First-principles data

| formula | space group | case | measured | theory | remark | result |
|---|---|---|---|---|---|---|
| KLiTa2O6 | R3 | - | - | DFT-PBEsol | - | bulk modulus 55 GPa |
| monoclinic Co<sub>2</sub>IrRh | P2/m | - | - | DFT-PBEsol | - | net spin moment 1.15 Bohr magnetons per atom |
| MoS<sub>4</sub>Zr | - | 2D slab, in-plane ε<sub>xx</sub> = ε<sub>yy</sub> = +2.4% | - | DFT-PBE | - | VBM depth below vacuum 6.22 eV |
| orthorhombic Co<sub>2</sub>Pd<sub>4</sub>Si<sub>3</sub> | Amm2 | - | - | r2SCAN+rVV10 | - | net spin moment 0.23 Bohr magnetons per atom |
| trigonal B<sub>3</sub>Ta<sub>2</sub>Zr | P-3m1 | fixed ZrTa<sub>2</sub>C<sub>3</sub> cell | - | DFT-PBEsol | - | density of states within about 0.2 eV of the Fermi energy 0.242 states/eV per atom |
| orthorhombic AuPdSn<sub>8</sub> | C222 | (010)-plane biaxial strain: +1.6%, cell clamped out of plane | - | DFT-PBEsol | doubtful | ΔE vs. the undeformed cell 4.974 meV atom⁻¹ |
| stannite Cu2MnSnS4 | I-42m | +2.25% biaxial strain in the (001) plane | unstrained Cu2MnSnS4 (I-42m): ordered moment = 4.28 μB (single crystal, for Mn, 2 K, single-crystal neutron diffraction) | DFT-PBEsol | - | density of states within about 0.2 eV of the Fermi energy 0.158 states/eV per atom; spin polarization ratio near the Fermi energy 19.70 %; largest local magnetic moment (spin contribution) 3.918 μB; ΔE vs. the undeformed cell 4.576 meV atom⁻¹; average in-plane stress (tensile positive) 1.698 GPa |
| monoclinic Ge<sub>5</sub>N<sub>8</sub>Si | Pm | -0.75% (010) biaxial strain | - | DFT-PBEsol | - | CBM effective mass 0.29 m_0 |
| CdHgTe2 | P3m1 | +1% uniaxial strain along [11-20], other dimensions held | - | DFT-PBEsol | - | average nearest-neighbor distance ⟨d<sub>NN</sub>⟩ 2.821 Å; shortest Te–X distance (X in the first shell) 2.818 Å; distance from Te to its farthest first-shell neighbor 2.832 Å |
| C54-titanium disilicide | - | under 7.5 GPa pressure | TiSi2 (Fddd) at ambient pressure: volume = 14.14 Å³/atom (diffraction) | PET-OMat-S (machine-learned potential) | - | volume per atom 13.4 A^3/atom |
| orthorhombic Hf<sub>3</sub>O<sub>8</sub>Sn | Pmm2 | [100] axis strained uniaxially by -1% | - | DFT-PBE | - | CBM effective mass 0.46 m_0 |
| monoclinic Mo<sub>4</sub>SSe<sub>7</sub> | Pm | -3% (001) biaxial strain | - | PBE+D3(BJ) | - | volume per atom 18.5 A^3/atom |
| WMo3S6Se2 | P3m1 | +4.5% biaxial strain in the (0001) plane | - | PET-OMat-S+D3(BJ) (machine-learned potential) | - | volume per atom 19.3 A^3/atom |
| cubic C<sub>7</sub>Ge | P-43m | (001)-plane biaxial strain: +1%, cell clamped out of plane | - | GFN1-xTB (tight binding) | - | orientationally averaged effective hole mass (harmonic average) 0.466 m_0; ΔE vs. the undeformed cell 4.015 meV atom⁻¹; average in-plane stress (tensile positive) 8.842 GPa |
| rhombohedral CuF<sub>6</sub>Sn | R-3 | - | volume = 13.12 Å³/atom (diffraction) | DFT-PBEsol | - | volume per atom 13.4 A^3/atom |
| half-Heusler LuNiSb | - | +2.4% (111) biaxial strain | - | MACE-MPA-0 (machine-learned potential) | - | ΔE vs. the undeformed cell 13.60 meV atom⁻¹; average in-plane stress (tensile positive) 4.276 GPa |
| tetragonal HZO (HfZrO<sub>4</sub>) | I4<sub>1</sub>/a | - | - | DFT-PBE | - | volume per atom 11.4 A^3/atom |
| orthorhombic potassium metasilicate (K<sub>2</sub>SiO<sub>3</sub>) | Cmc2<sub>1</sub> | - | K2SiO3 (phase not stated): formation enthalpy = -365.9 kcal/mol (298 K) | DFT-r2SCAN | doubtful | formation energy per atom -2.55 eV/atom |
| BaAg2SnSe4 | I222 | -3% uniaxial strain along [001] | unstrained BaAg2SnSe4 (orthorhombic, I222): band gap = 1.42 eV | PBE0 | - | calculated electronic band gap 1.37 eV |
| tetragonal O<sub>6</sub>PbSnZr<sub>2</sub> | P4/mmm | - | - | SevenNet-0 (machine-learned potential) | - | C<sub>44</sub> 46.95 GPa |
| orthorhombic Ba<sub>4</sub>Co<sub>2</sub>Li<sub>3</sub>P<sub>6</sub> | Cmcm | - | - | DFT-PBE | - | largest local magnetic moment (spin contribution) 1.800 μB |
| tetragonal BIn<sub>2</sub>N<sub>4</sub>Y | I4/mmm | - | - | MACE-MPA-0 (machine-learned potential) | - | volume per atom 12.6 A^3/atom |
| trigonal Al<sub>10</sub>NbTa | P312 | - | - | PET-OMat-S (machine-learned potential) | - | min. optical phonon freq. at Γ (imag. as negative) 127.2 cm^-1 |
| orthorhombic GeO<sub>6</sub>Zr<sub>2</sub> | Immm | fixed HfZr<sub>2</sub>O<sub>6</sub> cell | - | DFT (LDA) | - | CBM effective mass 0.51 m_0 |
| hexagonal Mo<sub>2</sub>N<sub>5</sub>W<sub>3</sub> | P-6m2 | - | - | DFT-PBEsol | - | volume per atom 10.0 A^3/atom |
| CdSiSeTe2 | R3m | -2.4% biaxial strain in the (0001) plane | - | DFT (LDA) | - | ΔE vs. the undeformed cell 10.16 meV atom⁻¹; average in-plane stress (tensile positive) -2.877 GPa |
| rhombohedral C<sub>8</sub>Si<sub>7</sub>Sn | R3m | +1% (0001) biaxial strain | - | DFT-PBE | - | out-of-plane strain normal to (0001) -0.214 % |
| antifluorite lithium oxide | - | +1.2% (001) biaxial strain | unstrained Li2O (Fm-3m): band gap = 8.0 eV (single crystal) | DFT-PBEsol | - | calculated electronic band gap 4.81 eV |
| rhombohedral AlGaO<sub>3</sub> | R32 | - | AlGaO3 (alloy, R-3c): band gap = 6.45 eV (film, XPS energy-loss onset) | PBE0@PBE | - | calculated direct band gap 6.318 eV |
| monoclinic CrMoN<sub>6</sub>Ti<sub>4</sub> | C2/m | - | - | CHGNet 0.3.0 (machine-learned potential) | - | volume per atom 9.6 A^3/atom |
| ZnRh | Pm-3m | - | - | PET-OMat-S (machine-learned potential) | - | bulk modulus 166 GPa |
| AsCrS<sub>4</sub> | - | 2D slab, in-plane ε<sub>xx</sub> = ε<sub>yy</sub> = +2.25% | - | DFT-PBEsol | not the ground state; doubtful: the k-mesh, or the interpolation on it, may be too coarse | net spin moment 0.48 Bohr magnetons per atom |